Calculated properties

r2SCAN+D4 gives colquiriite-type LiSrAlF$_6$ a ΔH$_f$ of -3.89 eV atom⁻¹.
G₀W₀@r2SCAN predicts that rock-salt BaS in Fm-3m (on the r2SCAN+rVV10 structure) has a calculated min. direct gap of 4.06 eV. When BaS (Fm-3m) is measured, the smallest direct gap is 3.94 eV (NaCl structure, 2 K, at X).
HSEsol predicts that rock-salt AgF in Fm-3m has a calculated E$_g$ of 1.15 eV. In experiments on it, the band gap is 2.8 eV.
PBE+U gives inverse spinel NiFe$_2$O$_4$ in Imma (remark: the highest polar mode's) a TO phonon frequency at Γ of 636 1/cm.
revPBE+D3 gives WCl4 in C2/m a unit-cell edge length a of 11.615 angstrom, a b of 6.448 angstrom, a unit-cell edge length c of 8.133 angstrom and an interaxial angle β of 131.70 deg. Experiment gives WCl4 (C2/m) a = 11.782, b = 6.475, c = 8.062 Å (single crystal, single-crystal X-ray diffraction, on the paper's own axes).
optB88-vdW gives orthorhombic LaGaO$_3$ a calculated min. direct gap of 3.55 eV. When LaGaO3 (Pnma) is measured, the band gap is 4.4 eV.
optB86b-vdW gives Y3Sc2Al3O12 in Ia-3d a calculated min. direct gap of 4.43 eV. Experimentally, Y3Sc2Al3O12 (Ia-3d) has a band gap of 6.0 eV (garnet, 298 K).
OFR2 gives HoAu$_2$ in I4/mmm a V/N of 20.0 Å³/atom. When HoAu2 (I4/mmm) is measured, the volume is 20.15 Å³/atom (diffraction).